When Sr4MnTi3O12 (Im-3m) is calculated with r2SCAN, the largest atomic moment is 2.46 μB, the magnetisation is 0.00 T and the lead of parallel spins over the best other order is -3 meV per magnetic atom.

When La3BiCu2O8 (Amm2) is calculated with r2SCAN, the largest atomic moment is 0.47 μB and the magnetisation is 0.00 T.

When Dy2GaSi (Amm2) is calculated with r2SCAN (remark: 4f moments left out; the magnetic order is undecided), the largest atomic moment is 0.09 μB, the magnetisation is 0.00 T, the size of the spin polarisation at Fermi level is 0.00 % and the lead of parallel spins over the best other order is -11 meV per magnetic atom.

We ran r2SCAN+rVV10 on CrP2O7 (P21) and found that its largest atomic moment is 1.71 μB, its magnetisation is 0.19 T and its lead of parallel spins over the best other order is 6 meV per magnetic atom.

When V6NiSi (Pm-3) is calculated with r2SCAN, the largest atomic moment is 0.37 μB, the magnetisation is 0.32 T, the size of the spin polarisation at Fermi level is 38 % and the lead of parallel spins over the best other order is 12 meV per magnetic atom.

We ran PBEsol on Y16PdAl15O48 (P-1) (remark: the magnetic order is undecided) and found that its largest atomic moment is 0.51 μB, its magnetisation is 0.01 T and its lead of parallel spins over the best other order is 0.0 meV per magnetic atom.

When NdFe5Ga7 (Imm2) is calculated with r2SCAN (remark: 4f moments left out), the largest atomic moment is 2.76 μB, the magnetisation is 0.72 T, the size of the spin polarisation at Fermi level is 37 % and the lead of parallel spins over the best other order is 24 meV per magnetic atom.

We ran r2SCAN on Zr5Zn4 (P6_3/mcm) and found that its largest atomic moment is 0.35 μB, its magnetisation is 0.00 T, its size of the spin polarisation at Fermi level is 0.00 % and its lead of parallel spins over the best other order is -4 meV per magnetic atom.

When Mn3Ni12Sb (P4/mmm) is calculated with r2SCAN, the largest atomic moment is 3.57 μB, the magnetisation is 1.10 T, the size of the spin polarisation at Fermi level is 25 % and the lead of parallel spins over the best other order is 5 meV per magnetic atom.

We ran r2SCAN on MnAm2N3 (Immm) and found that its largest atomic moment is 5.31 μB, its magnetisation is 1.17 T, its size of the spin polarisation at Fermi level is 99 % and its lead of parallel spins over the best other order is -20 meV per magnetic atom.

We ran r2SCAN+rVV10 on Ni4Al (I4/m) and found that its largest atomic moment is 0.43 μB, its magnetisation is 0.33 T, its size of the spin polarisation at Fermi level is 53 % and its lead of parallel spins over the best other order is 15 meV per magnetic atom.

We ran r2SCAN on 4Hb-tantalum(IV) sulfide and found that its largest atomic moment is 0.29 μB, its magnetisation is 0.00 T, its size of the spin polarisation at Fermi level is 0.00 % and its lead of parallel spins over the best other order is -26 meV per magnetic atom.

When LiZn2V3O8 (C2/m) is calculated with r2SCAN+rVV10, the largest atomic moment is 1.13 μB, the magnetisation is 0.00 T and the lead of parallel spins over the best other order is -12 meV per magnetic atom.

We ran r2SCAN on Fe6Ge2B (P-62m) and found that its largest atomic moment is 2.51 μB, its magnetisation is 1.56 T, its size of the spin polarisation at Fermi level is 72 % and its lead of parallel spins over the best other order is 38 meV per magnetic atom.

When VFe4Co (P4/mmm) is calculated with r2SCAN, the largest atomic moment is 2.96 μB, the magnetisation is 1.72 T and the size of the spin polarisation at Fermi level is 22 %.

When CaCoGe2O6 (C2/c) is calculated with HSE06, the largest atomic moment is 2.64 μB, the magnetisation is 0.00 T and the lead of parallel spins over the best other order is -3 meV per magnetic atom. In experiments on it, the ordered moment is 3.28 μB (for Co, 1.4 K, neutron powder diffraction).